Calculated properties

crystal & symmetry & functional & remark & result & experimental value \\
\hline
monoclinic MnCo2Pt2 & C2/m, No. 12 & r2SCAN & - & maximum local magnetic moment 3.85 μB; saturation magnetic polarisation J_s 1.45 T; abs((N_↑ − N_↓)/(N_↑ + N_↓)) at E_F 44 %; energy advantage of parallel spin alignment over the best alternative arrangement 29.8 meV per magnetic atom & - \\
FeOCl·2H2O & P2/c & r²SCAN+rVV10 & - & maximum local magnetic moment 3.67 μB; saturation magnetic polarisation J_s 0.00 T; energy advantage of parallel spin alignment over the best alternative arrangement -228.9 meV per magnetic atom & - \\
trigonal U3As2P & P-3m1, No. 164 & r2SCAN & - & maximum local magnetic moment 2.42 μB; abs((N_↑ − N_↓)/(N_↑ + N_↓)) at E_F 23 % & - \\
orthorhombic Eu2SiS4 (europium thiosilicate) & Fddd, No. 70 & PBE & - & maximum local magnetic moment 6.80 μB; saturation magnetic polarisation J_s 0.89 T; abs((N_↑ − N_↓)/(N_↑ + N_↓)) at E_F 99 %; energy advantage of parallel spin alignment over the best alternative arrangement 4 meV per magnetic atom & - \\
monoclinic Tl3MnFeSe4 & C2, No. 5 & r2SCAN & - & maximum local magnetic moment 3.84 μB; saturation magnetic polarisation J_s 0.00 T; energy advantage of parallel spin alignment over the best alternative arrangement -514.5 meV per magnetic atom & - \\
rhombohedral BeMnO3 & R-3c, No. 167 & PBE & - & maximum local magnetic moment 2.28 μB; saturation magnetic polarisation J_s 0.00 T; energy advantage of parallel spin alignment over the best alternative arrangement -98.1 meV per magnetic atom & - \\
barite-type europium(II) sulfate & - & r2SCAN & the magnetic order is undecided & maximum local magnetic moment 6.79 μB; saturation magnetic polarisation J_s 1.06 T; energy advantage of parallel spin alignment over the best alternative arrangement 0.0 meV per magnetic atom & - \\
tetragonal TiRuO4 & I4_1md, No. 109 & r2SCAN & - & maximum local magnetic moment 0.96 μB; saturation magnetic polarisation J_s 0.00 T; abs((N_↑ − N_↓)/(N_↑ + N_↓)) at E_F 0.0 %; energy advantage of parallel spin alignment over the best alternative arrangement -128 meV per magnetic atom & - \\
orthorhombic Sr2Fe2O5 & Pmmm, No. 47 & r²SCAN+U & the magnetic order is undecided & maximum local magnetic moment 3.76 μB; saturation magnetic polarisation J_s 0.81 T; abs((N_↑ − N_↓)/(N_↑ + N_↓)) at E_F 100 %; energy advantage of parallel spin alignment over the best alternative arrangement 5 meV per magnetic atom & Sr2Fe2O5 (Pnma): ordered moment = 4.5 μB (for Fe, 77 K) \\
Tl-1201 (TlSr2CuO5) & P4/mmm, No. 123 & r2SCAN & - & maximum local magnetic moment 0.08 μB; saturation magnetic polarisation J_s 0.01 T; abs((N_↑ − N_↓)/(N_↑ + N_↓)) at E_F 30 % & - \\
WFe2Co3Al4 & R-3m & r2SCAN & - & maximum local magnetic moment 1.24 μB; saturation magnetic polarisation J_s 0.00 T; abs((N_↑ − N_↓)/(N_↑ + N_↓)) at E_F 0.0 %; energy advantage of parallel spin alignment over the best alternative arrangement -23 meV per magnetic atom & - \\
trigonal FeAsO4 (ferric arsenate) & P3_121, No. 152 & r²SCAN+U & - & maximum local magnetic moment 3.84 μB; saturation magnetic polarisation J_s 0.00 T; energy advantage of parallel spin alignment over the best alternative arrangement -14 meV per magnetic atom & FeAsO4 (P21/c): ordered moment = 4.01 μB (for Fe, 4.2 K, time-of-flight neutron powder diffraction) \\
monoclinic LiCrVO3 & C2, No. 5 & PBE+U & - & maximum local magnetic moment 2.44 μB; saturation magnetic polarisation J_s 0.00 T; energy advantage of parallel spin alignment over the best alternative arrangement -153 meV per magnetic atom & - \\
Li3EuAg2 & P6/mmm & PBE & - & maximum local magnetic moment 6.86 μB; saturation magnetic polarisation J_s 0.67 T; abs((N_↑ − N_↓)/(N_↑ + N_↓)) at E_F 32 %; energy advantage of parallel spin alignment over the best alternative arrangement 11 meV per magnetic atom & - \\
A15 V3Al & - & PBE & - & maximum local magnetic moment 0.22 μB; saturation magnetic polarisation J_s 0.20 T; abs((N_↑ − N_↓)/(N_↑ + N_↓)) at E_F 17 %; energy advantage of parallel spin alignment over the best alternative arrangement 2 meV per magnetic atom & - \\
triclinic MnBr2 (manganese bromide) & P-1, No. 2 & r²SCAN+rVV10 & - & maximum local magnetic moment 4.44 μB; saturation magnetic polarisation J_s 0.24 T; energy advantage of parallel spin alignment over the best alternative arrangement -39 meV per magnetic atom & MnBr2 (CdI2 type, P-3m1): ordered moment = 5 μB (for Mn) \\
rhombohedral CdMnO3 & R-3, No. 148 & r²SCAN+rVV10 & - & maximum local magnetic moment 2.49 μB; saturation magnetic polarisation J_s 0.00 T; energy advantage of parallel spin alignment over the best alternative arrangement -10.2 meV per magnetic atom & - \\
orthorhombic VO (vanadium monoxide) & Cmcm, No. 63 & r²SCAN+U & - & maximum local magnetic moment 2.12 μB; saturation magnetic polarisation J_s 0.00 T; energy advantage of parallel spin alignment over the best alternative arrangement -503 meV per magnetic atom & - \\
orthorhombic K2Co3S4 & Ibam, No. 72 & r2SCAN & - & maximum local magnetic moment 2.16 μB; saturation magnetic polarisation J_s 0.00 T; energy advantage of parallel spin alignment over the best alternative arrangement -140 meV per magnetic atom & - \\
orthorhombic FeClF2 & C222_1, No. 20 & r²SCAN+U & - & maximum local magnetic moment 3.97 μB; saturation magnetic polarisation J_s 0.00 T; energy advantage of parallel spin alignment over the best alternative arrangement -117 meV per magnetic atom & - \\
monoclinic Ti2VCl6 & C2/m, No. 12 & r²SCAN+U+rVV10 & - & maximum local magnetic moment 2.48 μB; saturation magnetic polarisation J_s 0.00 T; energy advantage of parallel spin alignment over the best alternative arrangement -33 meV per magnetic atom & - \\
orthorhombic Mg2SiN3 & Cmc2_1, No. 36 & r2SCAN & - & maximum local magnetic moment 0.29 μB; saturation magnetic polarisation J_s 0.17 T; abs((N_↑ − N_↓)/(N_↑ + N_↓)) at E_F 98 %; energy advantage of parallel spin alignment over the best alternative arrangement 16 meV per magnetic atom & - \\
orthorhombic W2Mn3B5 & Amm2, No. 38 & r2SCAN & - & maximum local magnetic moment 2.75 μB; saturation magnetic polarisation J_s 0.93 T; abs((N_↑ − N_↓)/(N_↑ + N_↓)) at E_F 2 %; energy advantage of parallel spin alignment over the best alternative arrangement 37.4 meV per magnetic atom & - \\
orthorhombic Zr2FeAl3 & Pmna, No. 53 & PBE & - & maximum local magnetic moment 1.64 μB; saturation magnetic polarisation J_s 0.00 T; abs((N_↑ − N_↓)/(N_↑ + N_↓)) at E_F 0.0 %; energy advantage of parallel spin alignment over the best alternative arrangement -38 meV per magnetic atom & - \\